First-principles data

## AgBi2O6P (#4)
G0W0 from r2SCAN (with r2SCAN's spin-orbit coupling added) results
calculated lowest direct G₀W₀ quasiparticle gap including SOC: 3.91 eV
smallest vertical gap minus band gap by single-shot GW including spin-orbit effects: 0.02 eV

## platinum (Pt) (#225)
r2SCAN results
mass per unit volume: 21.18 g/cc
E_coh: 5.68 eV atom⁻¹
N(E_F): 1.916 per eV per atom
lab value: density = 21.4 g/cm³ (fcc, 293 K), cohesive energy = 565.3 kJ/mol (atomisation enthalpy)

## Co11Fe (#189)
r2SCAN results
atomic volume: 10.7 Å³/atom

## Ta5Ti4NaC8Sb2 (#166)
r2SCAN results
shear modulus: 98 GPa
elastic modulus (E): 249 GPa

## Cr3Al4Te10 (#160)
r2SCAN+rVV10 results
energy per unit area required to peel a layer from the bulk: 15.1 meV/Å²

## Hg7Ti10N6 (#187)
r2SCAN results
atomic volume: 14.7 Å³/atom

## PtNiW (#40)
r2SCAN results
atomic volume: 13.7 Å³/atom

## Ta4Au4C3 (R-3m)
r2SCAN results
bulk modulus B: 219 GPa

## NbTa3N4 (#187), (11-20)-oriented surface
r2SCAN results
workfunction: 4.68 eV

## B2 GaNi
r2SCAN results
atomic volume: 11.9 Å³/atom
lab value: volume = 12.02 Å³/atom (diffraction)

## dimagnesium silicate (Mg2SiO4) (#36)
HSE06 results
calculated minimum vertical gap between the valence and conduction bands: 6.75 eV
lab value: Mg2SiO4 (forsterite, Pnma): band gap = 7.8 eV

## MoBTe3 (#164)
the study of doping limits (r2SCAN+rVV10, against HSE06's band edges) results
Fermi-level limit for hole doping, measured upward from the top of the valence band: -0.99 eV
n-type dopability limit below the conduction-band minimum (CBM): -0.48 eV

## Pd2Ta5Mo2N6 (R3m), no spin
r2SCAN+rVV10 results
formation energy per atom: -0.90 eV atom⁻¹

## Heusler SnTiFe2
r2SCAN+rVV10 results
mass per unit volume: 8.11 g/cc
formation energy with respect to competing phases: 60 meV atom⁻¹
E_coh: 4.70 eV atom⁻¹
N(E_F): 0.56 per eV per atom

## Ru4TiSr2Ba4CsO18 (#164)
r2SCAN+rVV10 results
atomic volume: 15.2 Å³/atom

## garnet-type Fe3Na3Te2O12
r2SCAN+rVV10 results
shear modulus: 49 GPa
elastic modulus (E): 127 GPa